DFT results

Calculations on Ni$_{11}$Ge$_{2}$Te$_{4}$ (P4mm) (pressure: 4 GPa) with LDA yield a density of states within about 0.4 eV of the Fermi energy of 0.686 states/eV per atom. Calculations on ZrNb2PdSi4 (Pm) with PBEsol yield an average Pd-site bond length (7 nearest neighbors) of 2.599 Å. With PBE, we obtain for NbMoN$_{2}$ (P$\bar{3}$m1) a density of states within about 0.2 eV of the Fermi energy of 0.402 states/eV per atom. With PBEsol, we obtain for hafnium(IV) silicate (P$\bar{4}$m2) an electron effective mass of 0.34 mₑ. Calculations on ordered Hf$_{0.75}$Zr$_{0.25}$S$_{2}$ (P2/m) with PBE+D3(BJ) yield an enthalpy of formation of -1.70 eV atom⁻¹. With LDA, we obtain for ZrPtS$_{4}$ (P2/m) (biaxially strained by -3% in the (100) plane) (remark: doubtful: the gap is so narrow that the bands may be inverted) an electron effective mass of 0.36 mₑ. Calculations on α-quartz silicon(IV) oxide (P3$_{1}$21) (uniaxial strain ∥ [0001]: -1%) with non-SCC DFTB (tight binding) yield a mean atomic volume of 12.2 Å^3/atom. As measured, unstrained SiO2 (P3221) has a volume of 12.56 Å³/atom (298 K, diffraction). Calculations on Ag2InGaO4 (C2/m) with r2SCAN yield a density ρ of 7.230 g/cm3, a mean nearest-neighbour distance of 2.046 Å, an a of 12.63 Å, a unit cell dimension b of 3.126 Å, a c of 5.451 Å and a conventional unit-cell parameter β of 97.69 deg. With PBE, we obtain for RbFeTe$_{2}$ (C2/c) a max. atomic spin moment m$_{s}$ of 2.931 μ_B. Calculations on Ta2VC3 (C2/c) (+2.25% shear strain between [100] and [010]) with PBEsol yield a density of states within about 0.4 eV of the Fermi energy of 0.436 states/eV per atom, an E$_{strained}$ − E$_{unstrained}$ of 3.309 meV atom⁻¹ and a σ$_{shear}$ of 4.584 GPa. Calculations on Pb$_{2}$OTe (R$\bar{3}$m) with PBEsol (remark: doubtful) yield a density of states within about 0.2 eV of the Fermi energy of 0.031 states/eV per atom. Calculations on KScSTe (R3m) (uniaxial strain ∥ [11$\bar{2}$0]: +1.5%) with MACE-MPA-0+D3(BJ) (machine-learned potential) yield an E$_{strained}$ − E$_{unstrained}$ of 1.111 meV atom⁻¹ and a σ$_{uniaxial}$ (tensile > 0) of 0.888 GPa. With HSE03, we obtain for a 2D form of SnBiGaSe$_{4}$ (remark: doubtful) a VBM depth below vacuum of 5.54 eV. With PBE, we obtain for Co2Cu (I4/mcm) (at 9 GPa) a density of states within about 0.2 eV of the Fermi energy of 1.093 states/eV per atom, a spin polarisation in the vicinity of the Fermi level of -71.18 % and a max. atomic spin moment m$_{s}$ of 1.664 μ_B. Calculations on FeCoNi (P3m1) (+1% uniaxial strain along [0001]) with MACE-MPA-0 (machine-learned potential) yield a mean atomic volume of 11.4 Å^3/atom. With SevenNet-0 (machine-learned potential), we obtain for AgHgO (P4/mmm) (remark: without LO-TO splitting) a top zone-centre optical mode of 414 1/cm.